crystal  space group  functional  volume [Å³/atom]  expt.
NiLa<sub>2</sub>CaO<sub>6</sub>  P2<sub>1</sub>/c  PBE  13.1  -
Mn<sub>6</sub>Li<sub>5</sub>N<sub>6</sub>  I4/mmm  r2SCAN  11.5  -
FeMnLa<sub>2</sub>O<sub>6</sub>  P2<sub>1</sub>/c  PBE  12.0  -
Pd<sub>3</sub>Fe  P6<sub>3</sub>/mmc  r2SCAN  14.4  -
half-Heusler ZnLiSb  -  r2SCAN+rVV10  21.0  -
Ni<sub>2</sub>Sr<sub>2</sub>GeP  Pnma  r2SCAN+rVV10  20.8  -
Bi<sub>2</sub>Ge<sub>3</sub>Te<sub>6</sub>  R-3m  r2SCAN+D4  30.4  Bi2Ge3Te6 (R3m): volume = 28.37 Å³/atom (diffraction)
PtCs<sub>2</sub>I<sub>6</sub>  Fm-3m  r2SCAN  43.0  volume = 40.73 Å³/atom (diffraction)
LiScC<sub>2</sub>O<sub>6</sub>  R-3  HSE06  10.0  -
Be<sub>2</sub>Rh<sub>2</sub>Eu  I4/mmm  PBE  15.5  -
Au<sub>5</sub>Rb<sub>4</sub>  C2/m  r2SCAN  33.2  -
Au<sub>9</sub>K<sub>5</sub>  R3m  r2SCAN  24.3  -
TiZnLi<sub>2</sub>O<sub>4</sub>  I-42m  HSE06  11.1  -
anti-Th3P4-type La<sub>4</sub>Sb<sub>3</sub>  -  PBE  32.7  volume = 31.89 Å³/atom (diffraction)
Rb<sub>3</sub>CO<sub>3</sub>F  R-3c  PBE  20.0  volume = 18.92 Å³/atom (diffraction)
V<sub>2</sub>CdO<sub>6</sub>  Cm  r2SCAN+rVV10  11.8  V2CdO6 (C2/m): volume = 12.01 Å³/atom (diffraction)
CrAgF<sub>5</sub>  P-1  r2SCAN+U  13.2  -
CuMgSr  Pnma  PBE  26.0  -
Ba2YGaTe5  Ima2  r2SCAN  39.4  Ba2YGaTe5 (Cmc21): volume = 34.73 Å³/atom (153 K, diffraction)
InPd<sub>4</sub>Ca<sub>2</sub>Ge  Pmn2<sub>1</sub>  r2SCAN  19.8  -
SrNa<sub>2</sub>P<sub>4</sub>O<sub>12</sub>  C2  PBEsol  14.4  SrNa2P4O12 (P4/nbm): volume = 12.74 Å³/atom (diffraction)
NiLiO<sub>2</sub>  C2/m  r2SCAN+rVV10  8.2  -
CrNaF<sub>3</sub>  P-1  PBE  13.6  -
Co<sub>2</sub>RbO<sub>3</sub>  Cc  r2SCAN+U  14.4  -